Calculated properties

delta-YH2 (Fm-3m); DFT-PBE; volume: 11.8 Å³/atom; vs experimental value: volume = 12.02 Å³/atom (diffraction)
CoSbO4 (P2/c); r²SCAN+U; volume: 10.0 Å³/atom